RbSmO<sub>2</sub> (No. 166) / r²SCAN+rVV10 / volume 18.0 Å³/atom [experiment: volume 18.23 Å³/atom (diffraction)]
P4N3Cl11 (P1) / r²SCAN+D4 / volume 25.4 Å³/atom
BiB<sub>2</sub>O<sub>3</sub>F<sub>3</sub> (No. 1) / HSE06 / volume 13.0 Å³/atom
VIr<sub>2</sub> (No. 62) / r²SCAN / volume 13.8 Å³/atom
Li<sub>2</sub>ScTa<sub>2</sub>N<sub>5</sub> (No. 12) / r²SCAN / volume 10.3 Å³/atom
ScW<sub>2</sub>Re<sub>3</sub>B<sub>4</sub> (No. 47) / r²SCAN / volume 11.4 Å³/atom
RhAs2O6 (C2/m) / r²SCAN / volume 10.3 Å³/atom
thallium oxyfluoride (No. 129) / r²SCAN / volume 13.6 Å³/atom
BaMnPdAs<sub>2</sub> (No. 129) / r²SCAN / volume 22.1 Å³/atom
CsCu3S2 (P-3m1) / HSEsol / volume 27.1 Å³/atom
CaBe<sub>2</sub>B<sub>2</sub>N<sub>4</sub> (No. 83) / PBE / volume 7.6 Å³/atom
PuB6 (Pm-3m) / PBE / volume 9.9 Å³/atom [experiment: volume 10.14 Å³/atom (diffraction)]
RuO(AsO<sub>4</sub>) (No. 85) / r²SCAN / volume 11.2 Å³/atom
Ag2HfSe3 (C2/m) / r²SCAN+rVV10 / volume 22.0 Å³/atom
Cs2LiRhCl6 (P-3m1) / r²SCAN+rVV10 / volume 26.0 Å³/atom
C<sub>5</sub>H<sub>3</sub>N<sub>2</sub>Cl<sub>5</sub> (No. 1) / r²SCAN / volume 16.8 Å³/atom
La<sub>2</sub>GeICl (No. 160) / r²SCAN+D4 / volume 34.5 Å³/atom
LuRhPtSi (No. 63) / r²SCAN / volume 17.5 Å³/atom
CuMnF<sub>4</sub> (No. 4) / r²SCAN+U / volume 11.3 Å³/atom
Tl2CrO4 (Fddd) / PBE / volume 20.2 Å³/atom [experiment: Tl2CrO4 (Pnma): volume 17.92 Å³/atom (diffraction)]
NpOsIr (No. 74) / PBE / volume 17.9 Å³/atom
Ca<sub>3</sub>BN<sub>3</sub> (No. 123) / r²SCAN / volume 14.6 Å³/atom [experiment: volume 14.78 Å³/atom (diffraction)]
Co<sub>4</sub>Cr<sub>16</sub>O<sub>39</sub> (No. 25) / r²SCAN / volume 9.4 Å³/atom
CsMnScTe3 (Cmcm) / r²SCAN+rVV10 / volume 33.9 Å³/atom